At the DFT (LDA) level, tetragonal Ni9GaAl2 in P4/mmm, #123 (+2% [100] uniaxial strain) shows a volume of 11 Å³ per atom.
According to CHGNet 0.3.0 (machine-learned potential), TaNbO4 in P-421m has a volume of 12 Å³ per atom.
According to DFT-PBE, IrNiSi2 in Pmn21 has a volume of 14 Å³ per atom.
At the rev-vdW-DF2 level, Sn2GeSe6 in P-31m shows a volume of 25 Å³ per atom.
At the r2SCAN+rVV10 level, trigonal Ga3B3N5Sb in P3m1, #156 shows a volume of 11 Å³ per atom.
According to MACE-MPA-0 (machine-learned potential), TiTa2 in Fd-3m has a volume of 19 Å³ per atom.
According to SevenNet-0 (machine-learned potential), orthorhombic LaMoP3 in Ama2, #40 (remark: doubtful: it relaxed to a cell whose proportions differ from the given one's by over 8%) has a volume of 24 Å³ per atom.
According to PET-OMat-S+D3(BJ) (machine-learned potential), LiGaS2 in Pmn21 has a volume of 20 Å³ per atom. In the lab, LiGaS2 (Pna21) shows a volume of 20.01 Å³/atom (diffraction).
According to DFT-PBEsol, trigonal Cd4SSe2Te in P3m1, #156 has a volume of 29 Å³ per atom.
According to DFT-PBEsol, trigonal Sn3SeTe2 in P-3m1, #164 has a volume of 29 Å³ per atom.
According to DFT-r2SCAN, tetragonal Rb3NbO8 in I-42m, #121 has a volume of 17 Å³ per atom.
According to PBE+U, orthorhombic CsLiCrO3 in Cmcm, #63 has a volume of 17 Å³ per atom.